Simulation summary

According to r2SCAN, ZrSnGeSiO8 (Pm, no. 6) (superlattice, 1/1 stacking) has a me* of 0.40 m₀.

According to PET-MAD-S 1.6 (machine-learned potential), InGaSbBi (R3m, no. 160) (superlattice, 4/4 stacking) has an E_f of -0.12 eV atom⁻¹.

According to PET-MAD-S 1.6 (machine-learned potential), A-type yttrium oxide has a volume of 13.6 Å3/atom. In experiments on Y2O3 (Ia-3), the volume is 14.89 Å³/atom (diffraction).

According to HSE06+D3(BJ), a sheet of SnS2 (two layers, turned 180°, S over Sn) has an EA of 5.03 eV.